DFT results

formula  symmetry  case  theory  remark  result  expt.
Ti2SiGe  Pmma  -  LDA  without LO-TO splitting  top zone-centre optical mode 417 cm^-1  -
Ti3GeO8  Cmmm  -  HSE06  -  calculated E_g^dir 3.021 eV  -
PdCd2  I4/mcm  -  SevenNet-0 (machine-learned potential)  -  bulk modulus 63 GPa  -
YSe  Fm-3m  on the lattice of YS  PET-OMat-S (machine-learned potential)  -  G_H 29.12 GPa; Young's modulus (Voigt–Reuss–Hill average) 81.37 GPa; elastic tensor component C11 322.3 GPa; elastic tensor component C12 36.94 GPa; elastic tensor component C44 0.52 GPa; ν (Hill average) 0.397  -
Hf2S  P63/mmc  -0.75% biaxial strain in the (11-20) plane  PBE  -  volume 19.3 A^3/atom  -
Zr2CS MAX phase  P6_3/mmc  -  PBEsol  -  calculated band gap 0.00 eV  band gap 0 eV (211 MAX phase, hexagonal, metallic, no gap)
anatase TiO2  -  -1.2% axial strain in the [001] direction  PET-MAD-S 1.6 (machine-learned potential)  -  lowest optical phonon frequency at Γ (imaginary shown as negative) 116.4 cm^-1  -
AuBiO2  P4mm  -  PBE  -  lowest optical phonon frequency at Γ (imaginary shown as negative) -92.74 cm^-1  -
Pd3Au3Sn2  R-3m  -  PET-OMat-S (machine-learned potential)  -  lowest optical phonon frequency at Γ (imaginary shown as negative) 26.87 cm^-1  -
Ga3Al2P5  R3m  lattice parameters set to Ga3Al2As5 values  HSE06  -  calculated E_g^dir 2.134 eV  -
In4AlAs2Sb3  R3m  -  PET-OMAD-S+D3(BJ) (machine-learned potential)  -  lowest optical phonon frequency at Γ (imaginary shown as negative) 26.03 cm^-1  -
L12 Pd3Fe  -  -  TPSS  -  volume 14.3 A^3/atom  -